Crystal & Symmetry & lab value & Method & Formation energy [eV per atom] \\
\hline
ErSi & Cmcm & - & r2SCAN0 & -0.9 \\
KF5 & P-1 & - & r2SCAN & -1.0 \\
thallium vanadium oxide (TlV4O10) & P-1 & - & r2SCAN+U & -2.2 \\
CaFe4Sb12 skutterudite & - & - & vdW-DF2 & 0.0 \\
Ir3Ge7-type molybdenum antimonide & - & - & rev-vdW-DF2 & 0.0 \\
iridium molybdenum selenide (IrMoSe4) & P1 & - & r2SCAN+rVV10 & -0.5 \\
barium silver iodide (Ba4AgI5) & Immm & - & r2SCAN+rVV10 & -1.5 \\
C14 TiMn2 & - & formation enthalpy -87 kJ/mol (at 298 K, by drop calorimetry) & B3LYP & 0.0 \\
Ba3LaO4 & Pmn21 & - & r2SCAN & -2.8 \\
CsCl-type TiFe & - & formation enthalpy -45 kJ/mol (298 K, solution calorimetry in liquid Al) & r2SCANh & -0.1 \\
Cr-Ni compound CrNi5 & Amm2 & - & r2SCAN & 0.1 \\
Y-Co compound YCo5 & P6/mmm & - & r2SCAN & -0.1 \\
Na2Ca3BiO6 & C2/m & - & r2SCAN & -2.3 \\
V-Co compound VCo3 & P6_3/mmc & - & vdW-DF3-opt2 & -0.2 \\
FeMo2O8(O2) & P-1 & - & r2SCAN+rVV10 & -1.5 \\
C10H16Eu2Mo4N2O22 & P1 & - & r2SCAN+U+rVV10 & -1.2 \\
spinel tin(IV) nitride & Fd-3m & - & MS2 & 0.1 \\
Sm5Si3C & P63/mcm & - & r2SCAN & -0.6 \\
Ba5Ge2Sb & I4/mcm & - & r2SCAN & -0.9 \\
Y-Mn-Ni compound YMn3Ni2 & Amm2 & - & r2SCAN & -0.2 \\
barium gold iodide (Ba5AuI5) & C2/m & - & r2SCAN+rVV10 & -1.6 \\
Sm-211 (BaSm2CuO5) & - & - & r2SCAN0 & -3.0 \\
lanthanum iron antimonide (LaFe4Sb12) & Im-3 & - & vdW-DF2 & 0.0 \\
eta-AuSn4 & Ccce & AuSn4 (Aea2): formation enthalpy -39.5 kJ/mol (by solution calorimetry) & MS2 & -0.1 \\
bismuth magnesium fluoride (BiMgF6) & R-3 & - & r2SCAN & -2.8 \\
cobalt triantimonide & Im-3 & formation enthalpy -16 kcal/mol (single crystal, 298 K) & vdW-DF2 & 0.0 \\
marcasite-type osmium diantimonide & - & formation enthalpy -22.2 kJ/mol (powder, high-temperature direct synthesis calorimetry) & optB88-vdW & 0.0 \\
yttrium gallium germanide (Y2GaGe) & P2_1/m & - & r2SCAN & -0.9 \\
scandium niobium carbide (Sc5Nb2C5) & C2/m & - & r2SCAN & -0.6 \\
Rb2BiF6 & P21/c & - & r2SCAN & -2.6 \\
cesium lanthanum osmium bromide (Cs2La10Os2Br17) & C2/m & - & r2SCAN+rVV10 & -1.9 \\
coulsonite (FeV2O4) & - & - & PBE0 & -2.5 \\